Within rigid-ion Morse (force field), MgZnSc₄O₈ (space group F-43m, no. 216) is found to have a Voigt–Reuss–Hill shear modulus of 72.80 GPa, a Young's modulus (Voigt–Reuss–Hill average) of 190.1 GPa, an elastic stiffness coefficient c11 of 241.8 GPa, an elastic stiffness coefficient c12 of 123.5 GPa, an elastic stiffness coefficient c44 of 83.64 GPa and a Poisson's ratio (Hill) of 0.305.
Within MACE-MPA-0 (machine-learned potential), NbN (space group Fm-3m) (on the lattice of ZrN) is found to have a Voigt–Reuss–Hill shear modulus of 42.00 GPa, a Young's modulus (Voigt–Reuss–Hill average) of 115.5 GPa, an elastic stiffness coefficient c11 of 298.3 GPa, an elastic stiffness coefficient c12 of 83.27 GPa, an elastic stiffness coefficient c44 of 19.65 GPa and a Poisson's ratio (Hill) of 0.376. When unstrained NbN (Fm-3m) is measured, the shear modulus is 165 GPa (Voigt average of elastic constants measured by neutron scattering), the C11 is 608 GPa (295 K, neutron scattering), the C12 is 134 GPa (295 K, neutron scattering), the C44 is 117 GPa (295 K, neutron scattering) and the Poisson's ratio is 0.26 (sound velocity). When unstrained NbN (cubic, Fm-3m) is measured, the Young's modulus is 360 GPa (298 K).
Within PET-OMAD-S (machine-learned potential), anatase-type SnO₂ (space group I4₁/amd, no. 141) is found to have a Voigt–Reuss–Hill shear modulus of 44.65 GPa, a Young's modulus (Voigt–Reuss–Hill average) of 121.9 GPa, an elastic stiffness coefficient c11 of 286.9 GPa, an elastic stiffness coefficient c12 of 72.41 GPa, an elastic stiffness coefficient c13 of 113.8 GPa and an elastic stiffness coefficient c33 of 195.3 GPa. As measured, SnO2 (P42/mnm) has a Young's modulus of 263 GPa (298 K). As measured, SnO2 (cassiterite (rutile structure), P42/mnm) has a shear modulus of 101.8 GPa (298 K, isotropic average).
W₂MoO₉ (space group P4/mmm, no. 123) was studied in PET-OMat-S (machine-learned potential), where its Voigt–Reuss–Hill shear modulus equals 130.0 GPa, its Young's modulus (Voigt–Reuss–Hill average) equals 323.4 GPa, its elastic stiffness coefficient c11 equals 572.5 GPa, its elastic stiffness coefficient c12 equals 27.78 GPa, its elastic stiffness coefficient c13 equals 32.01 GPa and its elastic stiffness coefficient c33 equals 567.6 GPa.
Within WC, Be₂Zn₃S₃Se₂ (space group R3m, no. 160) (remark: doubtful) is found to have a Voigt–Reuss–Hill shear modulus of 37.69 GPa, a Young's modulus (Voigt–Reuss–Hill average) of 97.10 GPa, an elastic stiffness coefficient c11 of 122.8 GPa, an elastic stiffness coefficient c12 of 50.49 GPa, an elastic stiffness coefficient c13 of 45.02 GPa and an elastic stiffness coefficient c33 of 165.3 GPa.
Within PET-MAD-S 1.6 (machine-learned potential), Li₂Ca₄AgCd (space group R-3m, no. 166) is found to have a Voigt–Reuss–Hill shear modulus of 16.64 GPa, a Young's modulus (Voigt–Reuss–Hill average) of 41.36 GPa, an elastic stiffness coefficient c11 of 50.63 GPa, an elastic stiffness coefficient c12 of 16.19 GPa, an elastic stiffness coefficient c13 of 13.20 GPa and an elastic stiffness coefficient c33 of 54.51 GPa.
InGaAsSb (space group Pmm2) was studied in RPBE, where its Voigt–Reuss–Hill shear modulus equals 25.89 GPa and its Young's modulus (Voigt–Reuss–Hill average) equals 64.50 GPa.
Within MACE-MPA-0+D3(BJ) (machine-learned potential), Mo2S3Te (space group Imm2) is found to have a Voigt–Reuss–Hill shear modulus of 37.35 GPa, a Young's modulus (Voigt–Reuss–Hill average) of 93.68 GPa and a Poisson's ratio (Hill) of 0.254.
TiS2 (space group P-3m1) (on the lattice of SnS2) was studied in vdW-DF-C09, where its Voigt–Reuss–Hill shear modulus equals 16.60 GPa, its Young's modulus (Voigt–Reuss–Hill average) equals 32.41 GPa, its elastic stiffness coefficient c11 equals 76.44 GPa, its elastic stiffness coefficient c12 equals 1.48 GPa, its elastic stiffness coefficient c13 equals -4.14 GPa and its elastic stiffness coefficient c33 equals 6.55 GPa.
Within SevenNet-0 (machine-learned potential), NbOSe (space group Cmmm, no. 65) is found to have a Voigt–Reuss–Hill shear modulus of 45.67 GPa and a Young's modulus (Voigt–Reuss–Hill average) of 122.4 GPa.
Within MACE-MPA-0 (machine-learned potential), HgZnS₂ (space group P3m1, no. 156) is found to have a Voigt–Reuss–Hill shear modulus of 20.85 GPa, a Young's modulus (Voigt–Reuss–Hill average) of 55.72 GPa, an elastic stiffness coefficient c11 of 81.94 GPa, an elastic stiffness coefficient c12 of 44.49 GPa, an elastic stiffness coefficient c13 of 37.29 GPa and an elastic stiffness coefficient c33 of 110.3 GPa.
Within LDA, h-BN (space group P6₃/mmc, no. 194) is found to have a Voigt–Reuss–Hill shear modulus of 97.55 GPa, a Young's modulus (Voigt–Reuss–Hill average) of 239.7 GPa and a structural energy difference relative to the P-6m2 form of 2.14 meV/atom. As measured, it has a Young's modulus of 84 GPa (hexagonal, ceramic). As measured, BN (zincblende, F-43m) has a shear modulus of 399 GPa (single crystal, Brillouin scattering).
KLaRu2O6 (space group Amm2) was studied in PBEsol (remark: doubtful), where its Voigt–Reuss–Hill shear modulus equals 82.93 GPa, its Young's modulus (Voigt–Reuss–Hill average) equals 214.0 GPa, its Poisson's ratio (Hill) equals 0.290, its longitudinal wave velocity of the polycrystalline aggregate equals 6.525 km/s, its polycrystalline transverse sound velocity equals 3.548 km/s and its θ_D^el equals 514.7 K.
Within MACE-MPA-0 (machine-learned potential), AlInSiGeO₇ (space group P1, no. 1) is found to have a Voigt–Reuss–Hill shear modulus of 67.15 GPa and a Young's modulus (Voigt–Reuss–Hill average) of 175.6 GPa.
Within PET-OMat-S (machine-learned potential), MgCdCo2O4 (space group Pm) (remark: not the ground state) is found to have a Voigt–Reuss–Hill shear modulus of 28.26 GPa, a Young's modulus (Voigt–Reuss–Hill average) of 78.15 GPa, a Poisson's ratio (Hill) of 0.383, a longitudinal wave velocity of the polycrystalline aggregate of 5.483 km/s, a polycrystalline transverse sound velocity of 2.390 km/s and a θ_D^el of 338.6 K.
Within PET-OMat-S (machine-learned potential), GeSi₇ (space group Pm, no. 6) (lattice fixed to that of SnSi₇) is found to have a Voigt–Reuss–Hill shear modulus of 57.02 GPa, a Young's modulus (Voigt–Reuss–Hill average) of 133.7 GPa, a Poisson's ratio (Hill) of 0.172, a longitudinal wave velocity of the polycrystalline aggregate of 7.538 km/s, a polycrystalline transverse sound velocity of 4.745 km/s and a θ_D^el of 554.4 K.
MgCu₃O₄ (space group P3m1, no. 156) was studied in SevenNet-0 (machine-learned potential), where its Voigt–Reuss–Hill shear modulus equals 17.91 GPa, its Young's modulus (Voigt–Reuss–Hill average) equals 51.10 GPa, its elastic stiffness coefficient c11 equals 155.7 GPa, its elastic stiffness coefficient c12 equals 121.9 GPa, its elastic stiffness coefficient c13 equals 96.11 GPa and its elastic stiffness coefficient c33 equals 124.1 GPa.
Zr2NbSiO8 (space group Cmmm) was studied in MACE-MPA-0 (machine-learned potential), where its Voigt–Reuss–Hill shear modulus equals 88.59 GPa and its Young's modulus (Voigt–Reuss–Hill average) equals 231.6 GPa.
SiGe (space group Cm, no. 8) was studied in PET-OMAD-S (machine-learned potential), where its Voigt–Reuss–Hill shear modulus equals 44.93 GPa and its Young's modulus (Voigt–Reuss–Hill average) equals 112.7 GPa.
Within GFN1-xTB (tight binding), anatase TiO₂ (space group I4₁/amd, no. 141) is found to have a Voigt–Reuss–Hill shear modulus of 41.19 GPa, a Young's modulus (Voigt–Reuss–Hill average) of 111.4 GPa and a structural energy difference relative to the C2/m form of 76.73 meV/atom. Experiment gives TiO2 (phase not stated) a Young's modulus of 290 GPa (ceramic). Experiment gives TiO2 (rutile, P42/mnm) a shear modulus of 110 GPa (298 K).
Within PET-OMAD-S (machine-learned potential), Au₃Cu₃Bi₂ (space group Amm2, no. 38) is found to have a Voigt–Reuss–Hill shear modulus of 14.57 GPa and a Young's modulus (Voigt–Reuss–Hill average) of 41.76 GPa.
Within vdW-DF2, diamond cubic Si (space group Fd-3m) is found to have a Voigt–Reuss–Hill shear modulus of 60.97 GPa, a Young's modulus (Voigt–Reuss–Hill average) of 143.3 GPa, an elastic stiffness coefficient c11 of 136.0 GPa, an elastic stiffness coefficient c44 of 72.79 GPa and a Poisson's ratio (Hill) of 0.175. In the lab, it shows a shear modulus of 64.1 GPa, a Young's modulus of 165 GPa (single crystal, whisker), a C11 of 167.4 GPa (single crystal, 298 K), a C44 of 80 GPa (single crystal, 300 K) and a Poisson's ratio of 0.22 (298 K).
In₃P₂Sb (space group P3m1, no. 156) was studied in PBEsol, where its Voigt–Reuss–Hill shear modulus equals 25.60 GPa, its Young's modulus (Voigt–Reuss–Hill average) equals 66.56 GPa, its elastic stiffness coefficient c11 equals 93.41 GPa, its elastic stiffness coefficient c12 equals 38.58 GPa, its elastic stiffness coefficient c13 equals 32.39 GPa and its elastic stiffness coefficient c33 equals 105.6 GPa.
Within PET-OMat-S (machine-learned potential), AgCuPtSn (space group F-43m, no. 216) is found to have a Voigt–Reuss–Hill shear modulus of 14.01 GPa, a Young's modulus (Voigt–Reuss–Hill average) of 40.47 GPa, an elastic stiffness coefficient c11 of 121.4 GPa, an elastic stiffness coefficient c12 of 121.0 GPa, an elastic stiffness coefficient c44 of 45.78 GPa and a Poisson's ratio (Hill) of 0.444.
Within MACE-MPA-0 (machine-learned potential), Fe₄CoPtNi₄ (space group Pm, no. 6) is found to have a Voigt–Reuss–Hill shear modulus of 78.20 GPa, a Young's modulus (Voigt–Reuss–Hill average) of 205.3 GPa, a Poisson's ratio (Hill) of 0.313, a longitudinal wave velocity of the polycrystalline aggregate of 5.388 km/s, a polycrystalline transverse sound velocity of 2.810 km/s and a θ_D^el of 409.5 K.
Within PET-OMat-S (machine-learned potential), AuGa2 (space group Fm-3m) is found to have a Voigt–Reuss–Hill shear modulus of 18.34 GPa, a Young's modulus (Voigt–Reuss–Hill average) of 51.19 GPa, an elastic stiffness coefficient c11 of 95.48 GPa, an elastic stiffness coefficient c12 of 75.13 GPa, an elastic stiffness coefficient c44 of 27.18 GPa and a Poisson's ratio (Hill) of 0.396.
Within MACE-MPA-0 (machine-learned potential), TiNbN₂ (space group P3m1, no. 156) is found to have a Voigt–Reuss–Hill shear modulus of 56.02 GPa, a Young's modulus (Voigt–Reuss–Hill average) of 155.1 GPa, an elastic stiffness coefficient c11 of 314.3 GPa, an elastic stiffness coefficient c12 of 201.0 GPa, an elastic stiffness coefficient c13 of 180.5 GPa and an elastic stiffness coefficient c33 of 273.6 GPa.
Within PBEsol, cubic CaTiO₃ (space group Pm-3m, no. 221) is found to have a Voigt–Reuss–Hill shear modulus of 110.8 GPa, a Young's modulus (Voigt–Reuss–Hill average) of 278.0 GPa, an elastic stiffness coefficient c11 of 365.8 GPa, an elastic stiffness coefficient c12 of 100.4 GPa and an elastic stiffness coefficient c44 of 98.21 GPa. Experiment gives CaTiO3 (perovskite, Pnma) a shear modulus of 104 GPa (isotropic aggregate).
Within PET-MAD-S 1.6 (machine-learned potential), ZrN (space group Fm-3m) (on the lattice of InN) is found to have a Voigt–Reuss–Hill shear modulus of 124.2 GPa, a Young's modulus (Voigt–Reuss–Hill average) of 307.8 GPa, an elastic stiffness coefficient c11 of 425.9 GPa, an elastic stiffness coefficient c12 of 82.15 GPa, an elastic stiffness coefficient c44 of 99.70 GPa and a Poisson's ratio (Hill) of 0.239. As measured, unstrained ZrN (Fm-3m) has a Young's modulus of 392 GPa (polycrystal, sound velocity) and a Poisson's ratio of 0.22 (sound velocity). As measured, unstrained ZrN (cubic rocksalt, Fm-3m) has a shear modulus of 157 GPa. As measured, unstrained ZrN (rock salt, Fm-3m) has a C11 of 471 GPa, a C12 of 88 GPa and a C44 of 138 GPa.
FePtPdNi (space group P2/m, no. 10) was studied in EAM (force field), where its Voigt–Reuss–Hill shear modulus equals 53.31 GPa, its Young's modulus (Voigt–Reuss–Hill average) equals 146.6 GPa, its Poisson's ratio (Hill) equals 0.375, its longitudinal wave velocity of the polycrystalline aggregate equals 4.446 km/s, its polycrystalline transverse sound velocity equals 1.991 km/s and its θ_D^el equals 285.6 K.
Within MACE-MPA-0 (machine-learned potential), Sn₃CO₈ (space group C2, no. 5) is found to have a Voigt–Reuss–Hill shear modulus of 41.77 GPa and a Young's modulus (Voigt–Reuss–Hill average) of 109.8 GPa.
Within MACE-MPA-0 (machine-learned potential), KLiBi2O6 (space group R3) is found to have a Voigt–Reuss–Hill shear modulus of 37.12 GPa, a Young's modulus (Voigt–Reuss–Hill average) of 93.01 GPa, an elastic stiffness coefficient c11 of 120.7 GPa, an elastic stiffness coefficient c12 of 42.68 GPa, an elastic stiffness coefficient c13 of 33.53 GPa and an elastic stiffness coefficient c33 of 106.2 GPa.